First-principles data

## ordered Ga₀.₅Al₁.₅O₃ (112̄0) (space group R3̄, rhombohedral), d_slab = 9.8 Å
PET-MAD-S 1.6 (machine-learned potential) results
surface energy per unit area: 1.7 J/m²

## Ru₂Rh (001) (space group C2/m, monoclinic), d_slab = 12.3 Å
PBEsol results
electron work function: 5.1 eV

## Ni₃In₂Bi₂ (001) (space group C2/m, monoclinic), d_slab = 5.2 Å
BLYP results
remark: doubtful
D(E) averaged from about 0.2 eV below to about 0.2 eV above E_F: 0.931 states/eV per atom

## RhCuAl₄ (100) (space group I422, tetragonal), d_slab = 9.0 Å
PBE results
D(E) averaged from about 0.2 eV below to about 0.2 eV above E_F: 0.400 states/eV per atom

## ordered TiNiSi₀.₇₅Ge₀.₂₅ (space group P4̄3m, cubic)
PBEsol results
cell volume per atom: 14 Å³ per atom

## MgZn₂O₃ (space group P3m1, trigonal), neutral O monovacancy (site 1 of 6), relative to the pure elements, supercell of 36 atoms
PBEsol results
defect formation energy: 5.4 eV

## cadmoselite (cadmium(II) selenide)
PBE+D4 results
cell volume per atom: 29 Å³ per atom
lab value: volume 28.05 Å³/atom (diffraction)

## β-gallium sesquioxide (100) (space group C2/m, monoclinic), d_slab = 11.9 Å
PBEsol results
conduction band minimum below the vacuum level: 4.9 eV
lab value: electron affinity 4 eV (single crystal, (100) face, photoemission spectroscopy)

## PtNiSi₂ (100) (space group Pmn2₁, orthorhombic), d_slab = 5.2 Å
PBE results
electron work function: 4.8 eV

## alpha-disodium disulfide (101̄0), d_slab = 11.1 Å
HSE06 results
conduction band minimum below the vacuum level: 3.0 eV

## L11 NiCu (112̄0), d_slab = 4.9 Å
PBEsol results
mean NN distance: 2.393 Å
distance between the top and bottom atomic planes of the slab: 3.651 Å
shortest interatomic distance: 2.371 Å

## Ni₃AgZn₄ (010) (space group Cmmm, orthorhombic), d_slab = 12.0 Å
PBEsol results
D(E) averaged from about 0.2 eV below to about 0.2 eV above E_F: 0.426 states/eV per atom